PrCuSe2 (P21/c): calculated and measured properties

Volume. Calculations give 22.88 Å³/atom with r2SCAN meta-GGA and 22.89 Å³/atom with r2SCANh. Measurements give 22.32 Å³/atom (diffraction).